L12 Pt3In (Pm-3m), (111) biaxial strain, ε = +0.8% by r²SCAN (remark: doubtful: it includes the strain energy of another functional's geometry) -> ΔE vs. the undeformed cell -1.517 meV per atom
CaAgCoAs2 (I-4m2), (001) biaxial strain, ε = -1.5% by GGA-PBE -> density of electronic states g(E) within roughly 0.4 eV on either side of the Fermi level 0.689 states/eV per atom, largest on-site spin moment 1.351 μ_B, ΔE vs. the undeformed cell 1.176 meV per atom, average in-plane stress (σxx + σyy)/2 (tensile > 0) -0.688 GPa
Fe4PtPdNi2 (Pmm2), (100) biaxial strain, ε = -1.5% by GGA-PBEsol -> density of electronic states g(E) within roughly 0.2 eV on either side of the Fermi level 0.788 states/eV per atom, spin polarization around the Fermi energy -47.31 %, largest on-site spin moment 2.809 μ_B, ΔE vs. the undeformed cell 4.475 meV per atom, average in-plane stress (σxx + σyy)/2 (tensile > 0) -3.858 GPa
zinc silicon nitride (P3m1), (11-20) biaxial strain, ε = +3% by GGA-PBE (remark: without LO-TO splitting) -> highest Γ-point phonon frequency 942 cm-1
SnGeTi2O8 (Pmmm), +1.6% strain along [001], no Poisson relaxation by HSE06 -> computed energy gap 3.01 eV
WMoS2Se2 (P3m1), uniaxial [11-20] strain of -2% by GFN1-xTB (tight binding) -> average volume per atom 18.0 Å³ per atom
RuCoNi2Si8 (P2/m), at 7.5 GPa by GGA-PBE -> distance from Co to its farthest first-shell neighbor 2.307 Å, relative volume change -4.397 %
LiBeAs (P4/nmm) by GW (G0W0@PBE) -> computed lowest direct band-gap energy E_dir 1.984 eV
ilmenite-type lithium niobate, at 12 GPa by HSE06@PBE -> computed lowest direct band-gap energy E_dir 5.805 eV; vs observed: LiNbO3 (R3c) at ambient pressure: smallest direct gap = 4.3 eV (single crystal, 298 K, direct transition)
GeSi3O8 (C2) by rigid-ion Morse (force field) -> average volume per atom 14.5 Å³ per atom
InAlN2 (Cm), uniaxial [010] strain of +2.4% by r²SCAN -> lattice parameter a 12.12 Å, lattice constant b 3.385 Å, lattice parameter c 7.868 Å, mass density 5.432 g/cm^3, average nearest-neighbor distance 1.959 Å, smallest first-neighbour distance of aluminum 1.874 Å
GeSiO4 (Cc), (001) biaxial strain, ε = -1.6% by PBE0@PBE -> computed lowest direct band-gap energy E_dir 6.870 eV
VHfS2Se2, 2D slab by GGA-PBEsol (remark: doubtful) -> vacuum work function 5.42 eV
NaLaHfSnO6 (I-4), uniaxial [110] strain of +0.8% by r²SCAN -> ΔE vs. the undeformed cell 0.575 meV per atom, uniaxial tensile stress (negative in compression) 1.966 GPa
Ag2AuSn (F-43m) by MACE-MPA-0 (machine-learned potential) -> elastic stiffness c11 66.31 GPa, elastic stiffness c12 76.37 GPa, elastic stiffness c44 26.54 GPa
BaCuRuAs2 (I-4m2), (001) biaxial strain, ε = +1.5% by r²SCAN -> lattice parameter a 4.158 Å, lattice parameter c 12.51 Å, mass density 6.939 g/cm^3, average nearest-neighbor distance 2.646 Å, smallest first-neighbour distance of ruthenium 2.439 Å, distance from Ru to its farthest first-shell neighbor 2.439 Å
CrAsS4, 2D slab, +1.5% equibiaxial in-plane strain by GGA-PBE (remark: not the ground state) -> valence band maximum below the vacuum level 5.72 eV
PbSc2HfO6 (P4/mmm) by GGA-PBEsol -> computed lowest direct band-gap energy E_dir 0.956 eV
PbCdSSe (Pmm2), using the PbZnSSe cell parameters by GGA-PBE (remark: doubtful) -> density of electronic states g(E) within roughly 0.2 eV on either side of the Fermi level 0.078 states/eV per atom
CoAgZn2 (P4/mmm), +0.5% biaxial strain in the (001) plane by GGA-PBE -> average volume per atom 14.0 Å³ per atom
MoSiC2 (P3m1), at 8 GPa by GGA-PBEsol -> lattice parameter a 3.061 Å, lattice parameter c 21.67 Å, mass density 5.594 g/cm^3, average nearest-neighbor distance 1.912 Å, mean distance between the molybdenum site and the 4 closest atoms 2.002 Å
rhombohedral bismuth ferrite, uniaxial [0001] strain of +1% by r²SCAN (remark: not the ground state) -> largest on-site spin moment 4.127 μ_B, ΔE vs. the undeformed cell 0.377 meV per atom, uniaxial tensile stress (negative in compression) 1.239 GPa; vs observed: unstrained BiFeO3 (R3c): ordered moment = 3.8 μB (for Fe, approximate)
LiHgP (F-43m), (111) biaxial strain, ε = +1% by GGA-PBE -> ΔE vs. the undeformed cell 1.252 meV per atom, average in-plane stress (σxx + σyy)/2 (tensile > 0) 1.048 GPa
La2NiZnO6 (R-3), uniaxial [0001] strain of +1.5% by GGA-PBEsol (remark: doubtful) -> one-third of the trace of the high-frequency dielectric tensor 10.08, static refractive index n(0) averaged over directions 3.175
LaLuF6 (P2/m), +2.4% strain along [010], no Poisson relaxation by GGA-PBE -> uniaxial tensile stress (negative in compression) 2.813 GPa
Te (Pm-3m) by PET-OMAD-S (machine-learned potential) -> average volume per atom 31.1 Å³ per atom; vs observed: Te (P3121): volume = 34.00 Å³/atom (diffraction)
wurtzite cadmium selenide by GGA-PBE -> hole effective mass (harmonic mean over directions) 0.181 m0, isotropic shear modulus μ (Hill approximation) 14.68 GPa, VRH-averaged elastic modulus E 39.67 GPa, elastic stiffness c11 65.39 GPa, elastic stiffness c12 37.22 GPa; vs observed: hole mass = 0.6 m_e (density-of-states), shear modulus = 15.3 GPa, Young's modulus = 42 GPa, C11 = 74.1 GPa, C12 = 45.2 GPa (single crystal, 298 K)
Sb2SSeI2, 2D slab by HSE06@PBE -> valence band maximum below the vacuum level 6.46 eV
magnesium chloride (P42/mnm), (001) biaxial strain, ε = -1% by GGA-PBE -> lowest zone-centre optic mode frequency (negative when imaginary) 36.97 cm-1, one-third of the trace of the high-frequency dielectric tensor 2.988, static refractive index n(0) averaged over directions 1.728, refractive index difference ne − no 0.012; vs observed: unstrained MgCl2 (chloromagnesite): refractive index = 1.675 (at 589 nm, single value)
Pb2ZrHfO6 (Pmm2) by GGA-PBE -> mass density 8.791 g/cm^3, average nearest-neighbor distance 2.149 Å, lattice parameter a 4.155 Å, lattice constant b 8.315 Å, lattice parameter c 4.265 Å, mean distance between the hafnium site and the 6 closest atoms 2.103 Å
AgCu5Sn2 (Pm), +1.5% strain along [100], no Poisson relaxation by PET-OMAD-S (machine-learned potential) -> ΔE vs. the undeformed cell 1.287 meV per atom, uniaxial tensile stress (negative in compression) 1.845 GPa
ZrNi6Si6 (P6/mmm), +1.5% strain along [0001], no Poisson relaxation by GGA-PBEsol -> computed energy gap 0.00 eV